Benchmark for C16H20N2O8 (P-1)

Volume: calculated: r2SCAN+rVV10 8.41 Å³/atom | measured: 8.92 Å³/atom (293 K, diffraction)